{"compound": "chalcopyrite copper indium selenide", "space_group": "I-42d, #122", "system": "+1.5% (001) biaxial strain", "method": "PET-OMat-S+D3(BJ) (machine-learned potential)", "energy relative to the unstrained cell [meV/atom]": 1.707, "mean in-plane stress, positive in tension [GPa]": 0.736}
{"compound": "TiNbVSi6", "space_group": "P2, #3", "method": "PET-OMat-S (machine-learned potential)", "bulk modulus [GPa]": 160}
{"compound": "ordered Sn0.25Si0.75", "space_group": "P-4m2, #115", "method": "GFN1-xTB (tight binding)", "volume [Å³/atom]": 24.1}
{"compound": "Ta7CrN8", "space_group": "P-3m1, #164", "method": "PBEsol", "formation energy [eV/atom]": -1.08}
{"compound": "Pt7Ge2Si2", "space_group": "P3m1, #156", "method": "PBE", "remark": "doubtful: it includes the strain energy of another functional's geometry", "formation energy [eV/atom]": -0.34}
{"compound": "tetrataenite (NiFe)", "system": "(100) plane strained biaxially by +3%, remaining dimensions unchanged", "method": "PBEsol", "remark": "without LO-TO splitting", "highest zone-center phonon [cm-1]": 260}
{"compound": "Bi2PbZrO6", "space_group": "Pmm2", "method": "MACE-MPA-0 (machine-learned potential)", "formation energy [eV/atom]": -1.82}
{"compound": "altaite (lead monotelluride)", "method": "PBEsol", "remark": "without LO-TO splitting", "highest zone-center phonon [cm-1]": 44, "lab value": "highest zone-centre phonon 31.46 cm⁻¹ (rocksalt, 296 K, inelastic neutron scattering)"}
{"compound": "Sr2SnZrO6", "space_group": "P4/mmm, #123", "system": "12 GPa", "method": "PBEsol", "lattice constant a [Å]": 5.648, "lattice constant c [Å]": 4.019, "density [g/cm³]": 6.232, "mean distance to the nearest neighbour [Å]": 2.160, "shortest distance from O to its first shell of neighbours [Å]": 1.984, "longest distance from O to its first shell of neighbours [Å]": 2.010}
{"compound": "MnFePd3Ni3", "space_group": "Pmmm, #47", "method": "r2SCAN", "density of states within about 0.2 eV of the Fermi level [states/eV per atom]": 0.473, "spin polarisation near the Fermi level [%]": -43.36, "largest spin moment on one atom [μB]": 3.990}
{"compound": "Hf9Mn4B", "space_group": "P63/mmc, #194", "method": "PBE", "magnetic moment [μB/atom]": 0.07}
{"compound": "cubic chromium(III) nitride", "method": "PET-OMat-S (machine-learned potential)", "remark": "not the ground state; without LO-TO splitting", "highest zone-center phonon [cm-1]": 188, "lab value": "CrN (Fm-3m): highest zone-centre phonon 403 cm⁻¹ (film, 300 K, far-infrared ellipsometry)"}